Computed values

HSE06 predicts that Na<sub>2</sub>LiPSe<sub>4</sub> [I-4, tetragonal] has a cell parameter a of 7.141 angstrom, a length of lattice vector c of 7.830 angstrom, a density ρ of 3.325 g/cm3 and a nearest-neighbor distance averaged over all atoms of 2.463 angstrom. MACE-MPA-0 (machine-learned potential) gives Ag<sub>4</sub>CuIn<sub>3</sub> [P3m1, trigonal] a volume of 19.8 Å³/atom. mBJ predicts that Mg<sub>2</sub>BeCd<sub>3</sub>Te<sub>6</sub> [P3m1, trigonal] (under biaxial strain of -1% in the (0001) plane) has a hole effective mass m<sub>h</sub>* harmonically averaged over directions of 0.431 m_0. PBEsol predicts that Cd<sub>3</sub>Pb<sub>3</sub>S<sub>2</sub>Se<sub>4</sub> [P3m1, trigonal] has a hole effective mass m<sub>h</sub>* harmonically averaged over directions of 0.858 m_0. HSE12 predicts that PdTeO3 [P21/m] has a calculated band gap of 2.53 eV. LDA gives Nb2Mo2CN3 [P3m1] (at 3 GPa) a density of states N(E) averaged over approximately E<sub>F</sub> ± 0.2 eV of 0.414 states/eV per atom. HSEsol predicts that Cu5Au5Sn2 [P2] (at 5 GPa) has a volume of 15.0 Å³/atom. HISS predicts that TlIrS2 [P63/mmc] (remark: without LO-TO splitting) has a maximum zone-center phonon frequency (no LO-TO splitting) of 348 cm-1. r2SCAN gives V3FeAl2C2 [P3m1] (+2% biaxial strain in the (0001) plane, other dimensions held) a density of states N(E) averaged over approximately E<sub>F</sub> ± 0.2 eV of 0.457 states/eV per atom, a spin polarisation near the Fermi level of -25.02 %, a largest local magnetic moment (spin contribution) of 2.042 Bohr magnetons, an energy relative to the unstrained structure of 11.28 meV/atom and an average in-plane normal stress (+ tensile, − compressive) of 7.614 GPa. r2SCAN predicts that NiRh<sub>3</sub>Co<sub>4</sub> [P4mm, tetragonal] (uniaxial [110] strain of -0.75%) has a magnetic moment per atom of 1.29 μ_B/atom. SevenNet-0 (machine-learned potential) gives Mn<sub>5</sub>Ni [Amm2, orthorhombic] a volume of 11.0 Å³/atom. PBEsol predicts that Ti<sub>3</sub>MoC<sub>4</sub> [R-3m, rhombohedral] (remark: without LO-TO splitting) has a maximum zone-center phonon frequency (no LO-TO splitting) of 730 cm-1. r2SCAN+SOC predicts that Cr3PtN [P-4m2] has a magnetic moment per atom of 0.00 μ_B/atom. HSE06 gives CdVF<sub>6</sub> [Fm-3m, cubic] (spin-polarized, FM) a largest local magnetic moment (spin contribution) of 0.987 Bohr magnetons. LDA predicts that face-centered cubic argon has a compression modulus of 7 GPa. As measured, it has a bulk modulus of 2.65 GPa (low-temperature). rSCAN gives Tl<sub>2</sub>MnF<sub>4</sub> [I4/mmm, tetragonal] a hole effective mass m<sub>h</sub>* harmonically averaged over directions of 1.205 m_0 and a largest local magnetic moment (spin contribution) of 4.599 Bohr magnetons. r2SCAN predicts that TaN [P-62m] (+2% uniaxial strain along [1-100]) has a calculated band gap of 0.00 eV. In experiments on unstrained TaN (ε, hexagonal, P-62m), the band gap is 0 eV (a metal, no gap). PBEsol predicts that Cu<sub>2</sub>SbSn [Cmmm, orthorhombic] has a density of states N(E) averaged over approximately E<sub>F</sub> ± 0.2 eV of 0.393 states/eV per atom and a mean magnitude of the group velocity on the Fermi surface of 10.29 10⁵ m/s. r2SCAN gives CuCrCl<sub>3</sub>Br [P1, triclinic] (remark: not the ground state) a magnetic moment per atom of 0.00 μ_B/atom. M06-SX gives α-zinc pyrovanadate (4.5 GPa) a calculated band gap of 4.00 eV. PBEsol predicts that Eu<sub>2</sub>GeN<sub>2</sub>O<sub>2</sub> [P-3m1, trigonal] has a formation energy from the elements of -1.45 eV atom⁻¹. PBEsol predicts that MnFeSi<sub>2</sub> [P4/mmm, tetragonal] has a formation energy from the elements of -0.57 eV atom⁻¹. PBEsol predicts that ordered Mg<sub>0.875</sub>Cd<sub>0.125</sub> [P-6m2, hexagonal] has a volume of 21.9 Å³/atom. r2SCAN+rVV10 predicts that Ge<sub>2</sub>MnTe<sub>4</sub> [R-3m, rhombohedral] has a calculated band gap of 0.00 eV.